Calculated properties

At the DFT (r2SCAN) level, Ir₂Pb₅ (C2/c) shows a cell volume per atom of 25 Å3/atom. According to hybrid DFT (HSE06), Mg₃Zn₅S₆Te₂ (P3m1) has a ΔE_f of -1.1 eV per atom. At the DFT (r2SCAN) level, SrY₂Cl₈ (P4/mmm) shows a conduction-band effective mass of 1.03 m0. According to DFT (r2SCAN), Cu3AsS4 (P-43m) has a cell volume per atom of 18 Å3/atom. In the lab, Cu3AsS4 (Pmn21) shows a volume of 18.46 Å³/atom (diffraction). At the MACE-MPA-0 (machine-learned potential) level, Ba₂CoAgN₂ (Pmmm) shows a Θ_D (elastic) of 230.2 K. According to PBEsol+DMFT, RhAgP₂O₈ (C2/m) has a maximum PM-phase persistent d-shell moment of 0.038 μB and a largest instantaneous d-shell magnetic moment of 1.088 μB. At the MACE-MPA-0 (machine-learned potential) level, MgCo₂AsP (I4mm) shows a K_0 of 121 GPa. At the r²SCAN+D3(BJ) level, Xe (Fmmm) shows an energy relative to hcp of 22.39 meV per atom.